Calculated properties

As measured, unstrained CdF2 (Fm-3m) has a highest zone-centre phonon of 315 cm⁻¹ (300 K, Raman scattering). PBE predicts that fluorite CdF2 in Fm-3m (+0.8% biaxial strain in the (111) plane) (remark: without LO-TO splitting) has a top optical phonon of 285 cm-1.
PBEsol+D3(BJ) predicts that α-SnO in P4/nmm (+1.5% biaxial strain in the (001) plane) (remark: without LO-TO splitting) has a top optical phonon of 452 cm-1.
EAM (force field) predicts that W3Mo3Co7 in No. 160 (remark: without LO-TO splitting) has a top optical phonon of 390 cm-1.
PBEsol predicts that B2 FeRh in No. 221 (biaxial ε_∥ = -1.5%, (001) plane) (remark: without LO-TO splitting) has a top optical phonon of 204 cm-1.
PBEsol predicts that CsCl-type VFe (remark: without LO-TO splitting) has a top optical phonon of 212 cm-1.
In the lab, unstrained WSe2 (P63/mmc) shows a highest zone-centre phonon of 310 cm⁻¹ (resonant Raman scattering). rev-vdW-DF2 gives WSe2 in No. 194 (lattice fixed to that of WS2) (remark: without LO-TO splitting) a top optical phonon of 319 cm-1.
PBE predicts that ordered Zr0.75Ti0.25N in No. 123 (under biaxial strain of +1.5% in the (001) plane, other dimensions fixed) (remark: without LO-TO splitting) has a top optical phonon of 592 cm-1.
PET-OMat-S (machine-learned potential) predicts that RhCo in P-6m2 (+3% biaxial strain in the (0001) plane, other dimensions held) (remark: without LO-TO splitting) has a top optical phonon of 236 cm-1.
LDA predicts that CdBe3SSe3 in No. 160 (remark: without LO-TO splitting) has a top optical phonon of 545 cm-1.
MACE-MPA-0 (machine-learned potential) predicts that Sc2GaAlO6 in No. 8 (remark: without LO-TO splitting) has a top optical phonon of 750 cm-1.
Experimentally, ZrSiO4 (zircon, tetragonal, I41/amd) has a highest zone-centre phonon of 1008 cm⁻¹ (Raman spectroscopy). PBEsol gives ZrSiO4 in P2 (remark: without LO-TO splitting) a top optical phonon of 1065 cm-1.
PBE predicts that LaLuO3 in No. 156 (at 8 GPa) (remark: without LO-TO splitting) has a top optical phonon of 535 cm-1.
PW91 predicts that B2 ZrCu (remark: without LO-TO splitting) has a top optical phonon of 164 cm-1.
PBEsol predicts that InGaPSb in No. 25 (biaxial ε_∥ = -0.8%, (010) plane) (remark: without LO-TO splitting) has a top optical phonon of 303 cm-1.
PBE predicts that TiTa in No. 65 (uniaxially strained by -2.4% along [100]) (remark: without LO-TO splitting) has a top optical phonon of 167 cm-1.
PET-OMAD-S (machine-learned potential) predicts that Al2PSb in R3m (-2.4% biaxial strain in the (11-20) plane, other dimensions held) (remark: without LO-TO splitting) has a top optical phonon of 438 cm-1.
PBEsol+D3 predicts that Al2AsSb in P3m1 (remark: without LO-TO splitting) has a top optical phonon of 363 cm-1.
PBEsol gives Sc2InGaO6 in R3 (remark: without LO-TO splitting) a top optical phonon of 633 cm-1.
When CdTe (F-43m) is measured, the highest zone-centre phonon is 141 cm⁻¹ (Raman scattering). PET-OMAD-S (machine-learned potential) gives CdTe (remark: without LO-TO splitting) a top optical phonon of 143 cm-1.
Experimentally, GaSe (P-6m2) has a highest zone-centre phonon of 307.8 cm⁻¹ (ε, single crystal, 298 K, A1', highest Raman-active mode, Raman scattering). PBE+D4 gives GaSe in No. 187 (remark: without LO-TO splitting) a top optical phonon of 335 cm-1.
EAM (force field) gives AlCu in P4/mmm (-2.25% uniaxial strain along [110], other dimensions held) (remark: doubtful: it relaxed to a cell whose proportions differ from the given one's by over 8%; without LO-TO splitting) a top optical phonon of 321 cm-1.
RPBE gives a nanosheet of BAs (remark: without LO-TO splitting) a top optical phonon of 803 cm-1.
PET-OMAD-S (machine-learned potential) gives Ga3SbBi2 in No. 156 (remark: without LO-TO splitting) a top optical phonon of 198 cm-1.
PBEsol predicts that PbHgSeTe in No. 160 (remark: without LO-TO splitting) has a top optical phonon of 124 cm-1.